compound; space group; measured; functional; result
YbKSiS4; P2_1; a = 6.316, b = 6.557, c = 8.571 Å (single crystal, 298 K, single-crystal X-ray diffraction, on the paper's own axes); DFT-PBE; "a-axis length 6.483 Å; lattice parameter b 6.636 Å; c 8.690 Å; beta 107.20 °"
In2Na2SiS6; Cc; -; SCAN; "a-axis length 12.012 Å; lattice parameter b 7.836 Å; c 12.272 Å; beta 108.44 °"
AlNiY; P-62m; a = 7.039 Å (single crystal, single-crystal X-ray diffraction); r2SCAN0; "a-axis length 6.967 Å; c 3.849 Å"
Li; Im-3m; a = 3.51 Å (298 K); DFT (LDA); a-axis length 3.362 Å